DFT-HSE06 gives tetragonal beryllium phosphorus nitride (space group I-4, tetragonal) a theoretical band gap of 4.4 eV.

DFT-HSE06 predicts that tetragonal ZrBaN2 (space group I-42d, tetragonal) has a theoretical band gap of 3.1 eV. As measured, ZrBaN2 (P4/nmm) has a band gap of 1.97 eV (polycrystal, optical absorption edge).

DFT-r2SCAN predicts that monoclinic CuRu (space group P2/m, monoclinic) has a theoretical band gap of 0.0 eV.

DFT-r2SCAN predicts that tetragonal AlNiGe2 (space group P4/nmm, tetragonal) (without spin polarization) has a theoretical band gap of 0.0 eV.

DFT-r2SCAN predicts that Zn3Mo2N4 (space group R3m) (no spin) has a theoretical band gap of 0.0 eV.

DFT-r2SCAN gives monoclinic BeBaB4O8 (space group P21, monoclinic) a theoretical band gap of 6.8 eV.

DFT-HSE06 predicts that monoclinic strontium tetraborate (space group C2, monoclinic) has a theoretical band gap of 9.1 eV. As measured, SrB4O7 (orthorhombic Pmn21) has an optical gap of 10.33 eV (optical absorption edge).

r2SCAN+rVV10 predicts that hexagonal Ti4ScP5 (space group P63/mmc, hexagonal) has a theoretical band gap of 0.0 eV.

DFT-HSE06 predicts that Mg2CrO4 (space group Pbcm) has a theoretical band gap of 1.9 eV.

GW (G₀W₀@r2SCAN) gives orthorhombic K2Hg2O4 (space group Cmmm, orthorhombic) a theoretical band gap of 1.6 eV.

DFT-r2SCAN predicts that hexagonal dimanganese boride (space group P6222, hexagonal) has a theoretical band gap of 0.0 eV. Measurements on Mn2B (phase not stated) find a band gap of 0 eV (a metal, no gap).

DFT-r2SCAN predicts that trigonal Zn2PtSc3 (space group P-3m1, trigonal) has a theoretical band gap of 0.0 eV.

r2SCAN+rVV10 gives rhombohedral GaRuMn3Sb5 (space group R3m, rhombohedral) a theoretical band gap of 0.0 eV.

DFT-r2SCAN predicts that hexagonal Mn11Nb2Hf6 (space group P-6m2, hexagonal) has a theoretical band gap of 0.0 eV.

DFT-HSE06 gives Li3CoH6 (space group C2/m) a theoretical band gap of 4.5 eV.

DFT-r2SCAN predicts that orthorhombic HfCo2Ge (space group Pnma, orthorhombic) has a theoretical band gap of 0.0 eV.